Calculated properties

MnRuNiAl [F-43m] was studied in DFT (PBEsol) (remark: without LO-TO splitting), where its ω_max(Γ) equals 330 cm-1.
Sc2SiGe [Amm2, no. 38] (+1.12% shear deformation between [010] and [001]) was studied in DFT (r2SCAN) (remark: without LO-TO splitting), where its ω_max(Γ) equals 333 cm-1.
PtSe2Cl6 [P-1, no. 2] was studied in PET-OMat-S+D3(BJ) (machine-learned potential) (remark: without LO-TO splitting), where its ω_max(Γ) equals 380 cm-1.
HfGe3O8 [Cmmm, no. 65] was studied in PET-OMAD-S (machine-learned potential) (remark: without LO-TO splitting), where its ω_max(Γ) equals 819 cm-1.
As measured, unstrained ZnGa2O4 (Fd-3m) has a highest zone-centre phonon of 714 cm⁻¹ (Raman). spinel ZnGa2O4 (-0.5% [111] uniaxial strain) was studied in DFT (PBEsol) (remark: without LO-TO splitting), where its ω_max(Γ) equals 685 cm-1.
Within DFT (r2SCAN), CaLaRu2Sn2 [P4mm, no. 99] ((001) biaxial strain, ε∥ = +4.5%, ε⊥ = 0) (remark: without LO-TO splitting) is found to have an ω_max(Γ) of 181 cm-1.
Within DFT (PBEsol), Sn2Si3 [Imm2, no. 44] (remark: without LO-TO splitting) is found to have an ω_max(Γ) of 434 cm-1.
Experiment gives unstrained SrRu2O6 (layered hexagonal, Ru honeycomb, P-31m) a highest zone-centre phonon of 632.5 cm⁻¹ (powder, 300 K, polarized Raman). SrRu2O6 [P-31m, no. 162] ((10-10) plane strained biaxially by +1.6%) was studied in optB88-vdW (remark: without LO-TO splitting), where its ω_max(Γ) equals 627 cm-1.
Within DFT (PBEsol), TiNiGa [P-62m, no. 189] (remark: without LO-TO splitting) is found to have an ω_max(Γ) of 273 cm-1.
ZnSiO3 [Pm-3m, no. 221] was studied in DFT (PBEsol) (remark: without LO-TO splitting), where its ω_max(Γ) equals 836 cm-1.
Within DFT (r2SCAN), Mn2Co3In [Cmmm, no. 65] (remark: without LO-TO splitting) is found to have an ω_max(Γ) of 295 cm-1.
Within PET-OMat-S (machine-learned potential), CsSbBr6 [R-3, no. 148] (remark: without LO-TO splitting) is found to have an ω_max(Γ) of 209 cm-1.